{"formula": "Al3PAsSb", "sg": "P3m1", "xc": "PET-OMat-S (machine-learned potential)", "remark": "without LO-TO splitting", "highest zone-center phonon [cm⁻¹]": 409}
{"formula": "Cr2MoVN4", "sg": "P-6m2", "case": "-0.75% biaxial strain in the (0001) plane", "xc": "r²SCAN", "lattice constant a [Å]": 2.743, "lattice constant c [Å]": 10.54, "density [g/cm³]": 7.420, "mean distance to the nearest neighbour [Å]": 2.048, "shortest distance from Mo to its first shell of neighbours [Å]": 2.117, "longest distance from Mo to its first shell of neighbours [Å]": 2.117}
{"formula": "HfTi₂SSe₅", "sg": "P3m1", "xc": "HSE06+D3(BJ)", "remark": "doubtful", "computed smallest direct gap [eV]": 0.641}
{"formula": "Mo4IrRhCu2", "sg": "P4/mmm", "xc": "GGA-PBEsol", "lowest optical phonon at the zone centre (negative if imaginary) [cm⁻¹]": 88.32}
{"formula": "AgFe₄MnSe₈", "sg": "F4̄3m", "xc": "HSE", "remark": "not the ground state; doubtful: it includes the strain energy of another functional's geometry", "formation energy [eV per atom]": -0.41}
{"formula": "Hf₂RuPdAs₂", "sg": "I4̄2d", "xc": "PET-MAD-S 1.6 (machine-learned potential)", "volume [Å³ per atom]": 18.8}
{"formula": "C₄H₆Cl₁₀Si₄", "sg": "P1̄", "case": "under an applied pressure of 4 GPa", "xc": "HSE06+D3(BJ)", "computed band gap [eV]": 6.18}
{"formula": "CuIn2PSe2", "sg": "I-4m2", "xc": "LAK", "volume [Å³ per atom]": 26.2}
{"formula": "LaSb", "sg": "F4̄3m", "xc": "r²SCAN", "density [g/cm³]": 4.496, "mean distance to the nearest neighbour [Å]": 3.150, "lattice constant a [Å]": 7.275, "shortest distance from La to another atom [Å]": 3.150}
{"formula": "ordered Ba₀.₂₅Ca₀.₇₅Se", "sg": "I4/mmm", "xc": "HSE", "volume [Å³ per atom]": 29.1}
{"formula": "MgLaNi₂Ga₂", "sg": "P3̄m1", "case": "+1.6% (0001) biaxial strain", "xc": "DFT-LDA", "density of states within about 0.2 eV of the Fermi level [states/eV per atom]": 0.622, "energy relative to the unstrained cell [meV/atom]": 5.561, "mean in-plane stress, positive in tension [GPa]": 3.332}
{"formula": "KTaF₆", "sg": "R3̄m", "xc": "GGA-PBEsol", "computed smallest direct gap [eV]": 6.311}
{"formula": "SnO₂", "sg": "Ama2", "xc": "PBEsol+D3(BJ)", "volume [Å³ per atom]": 20.5, "observed": "SnO2 (P42/mnm): volume 11.91 Å³/atom (diffraction)"}
{"formula": "SrInAlS4", "sg": "P4/nbm", "case": "on the lattice of SrGaAlS4", "xc": "HSE", "computed band gap [eV]": 3.74}
{"formula": "ordered AlAs₀.₇₅Sb₀.₂₅", "sg": "I4̄2m", "xc": "DD-PBE0", "median energy of the optical transitions [eV]": 4.674}
{"formula": "V2WNb2", "sg": "R-3m", "xc": "r²SCAN", "volume [Å³ per atom]": 15.6}